Benchmark for Ba2FeUO6 (Fm-3m)

Volume: measured: 14.61 Å³/atom (diffraction) | calculated: PBE 15.04 Å³/atom; r2SCAN 14.66 Å³/atom; r²SCAN+U 14.72 Å³/atom